Calculated properties

According to PBEsol, Ru4N3 (I4/mmm) has an electronic density of states near the Fermi level (within about 0.2 eV) of 1.078 states/eV per atom.
At the r2SCAN level, BaSrTiSnO6 (I-4) (remark: doubtful) shows a hole effective mass (harmonic mean over directions) of 1.186 m_0.
At the PBE level, La2V2ZnGa8 (I4/mmm) shows a highest spin moment of any atom of 1.350 μ_B.
At the r2SCAN level, SrNi2Ag3 (P6/mmm) ((0001) plane strained biaxially by -0.5%) (remark: doubtful) shows an electronic density of states near the Fermi level (within about 0.2 eV) of 0.490 states/eV per atom.
According to PBE, Ba6GeN2Te (P-6m2) (-1% biaxial strain in the (0001) plane) has a lattice parameter a of 7.547 Å, a lattice constant c of 6.746 Å, a calculated density of 5.251 g/cm3, an average nearest-neighbor distance ⟨dNN⟩ of 2.911 Å, a min. N–1NN distance of 2.689 Å and a longest N bond length in the first coordination shell of 2.704 Å.
According to PBEsol, MoVN2 (P4/mmm) (at 10 GPa) (remark: doubtful) has an electronic density of states near the Fermi level (within about 0.2 eV) of 0.718 states/eV per atom.
According to SevenNet-0 (machine-learned potential), LiTaO3 (P4/mbm) has an E_f of -2.66 eV atom⁻¹. In the lab, LiTaO3 (rhombohedral, R3c) shows a formation enthalpy of -1416 kJ/mol (powder, 298 K, oxide melt solution calorimetry with thermochemical cycle).
According to revPBE, Li2PbWO6 (P4/m) (in the Li2GeWO6 lattice) has a me* of 0.25 m_0.
At the SevenNet-l3i5 (machine-learned potential) level, Sc5InN6 (Cmmm) ((100) plane strained biaxially by +1%) shows a cell volume per atom of 11.9 Å^3/atom.
According to PBEsol, CrN (P-6m2) (on the lattice of WN) has an average nearest-neighbor distance ⟨dNN⟩ of 2.183 Å and a mean bond length between the Cr site and its 6 nearest neighbours of 2.183 Å.
According to PBE, SrBaHf2O6 (P4/mmm) has a computed Eg^dir of 4.097 eV.
At the PBEsol level, NaS (F-43m) shows a cell volume per atom of 30.5 Å^3/atom. When NaS (R-3m) is measured, the volume is 26.23 Å³/atom (diffraction).
At the WC level, CuMnSb (I-4m2) ((100) plane strained biaxially by +2%) shows a net spin moment of 0.00 μB per atom.
At the r2SCAN level, WMoO6 (P4cc) (-1.5% biaxial strain in the (100) plane) shows a lowest Γ-point phonon frequency excluding acoustic modes (imaginary reported as negative) of -192.7 cm^-1.
At the PBE level, Al5P3As2 (I-4m2) shows an E_f of -0.57 eV atom⁻¹.
According to RPBE, Ge3Si (P-3m1) (+1.6% [0001] uniaxial strain, lateral dimensions fixed) (remark: without LO-TO splitting) has an ω_max(Γ) of 365 cm^-1.
According to r2SCAN, B2 NiAl (Pm-3m) has an electronic density of states near the Fermi level (within about 0.2 eV) of 0.396 states/eV per atom and an average Fermi velocity of 7.627 10⁵ m/s.
According to PBEsol, Fe3Au (Pm-3m) has a net spin moment of 1.95 μB per atom.
At the PBE+D3(BJ) level, SnZrGe2O8 (Pmm2) shows a me* of 0.23 m_0.
According to GFN1-xTB (tight binding), WMo3S6Se2 (Cm) (under an applied pressure of 2 GPa) (remark: doubtful: it relaxed to a cell whose proportions differ from the given one's by over 8%) has a me* of 0.96 m_0.
At the PBE+U level, GdAg2Zn9 (P63/mmc) shows a cell volume per atom of 16.6 Å^3/atom.
According to r2SCAN, Pd6GeBi (R-3m) ((0001) plane strained biaxially by +1.5%) has a cell volume per atom of 16.5 Å^3/atom.
According to PBE, HfTi2TaSi4 (Pmmm) has a cell volume per atom of 15.7 Å^3/atom.
According to PBEsol, In3AlSb4 (Pmm2) ((100) plane strained biaxially by +1.5%) has a cell volume per atom of 33.5 Å^3/atom.
At the r2SCAN level, fluorite-type SrCl2 (Fm-3m) shows a bulk modulus K of 38 GPa. Experimentally, it has a bulk modulus of 34.3 GPa (195 K, from ultrasonic pulse-echo elastic constants).
According to PBEsol, Ta (Im-3m) has an electronic density of states near the Fermi level (within about 0.2 eV) of 1.306 states/eV per atom, an average Fermi velocity of 6.118 10⁵ m/s, a directionally averaged bare plasma frequency of 9.088 eV and a product of resistivity and electron mean free path, averaged over directions of 4.128 10⁻¹⁶ Ω m². In the lab, it shows a plasma energy of 7.2 eV (295 K, Drude fit).
At the PBEsol level, YScTi2O6 (P-3m1) (in the YScAl2O6 lattice) shows a net spin moment of 0.08 μB per atom.
According to PBEsol, Ca2SnS4 (Ama2) has a computed electronic band gap of 2.32 eV. Experiment gives Ca2SnS4 (orthorhombic) a band gap of 2.32 eV.
According to PBEsol, ScCu2InO4 (C2/m) (+3% uniaxial deformation along [001]) (remark: without LO-TO splitting) has an ω_max(Γ) of 673 cm^-1.
At the revPBE level, YZnIn (Imma) (-1.5% uniaxial deformation along [010]) shows a cell volume per atom of 22.8 Å^3/atom.
At the PET-OMat-S (machine-learned potential) level, SrSbFeMnO6 (R3) (remark: without LO-TO splitting) shows an ω_max(Γ) of 590 cm^-1.
According to PBEsol, LaH2F (P6/mmm) (-3% uniaxial deformation along [11-20]) has a lowest Γ-point phonon frequency excluding acoustic modes (imaginary reported as negative) of 43.73 cm^-1 and a mean high-frequency relative permittivity of 3.994.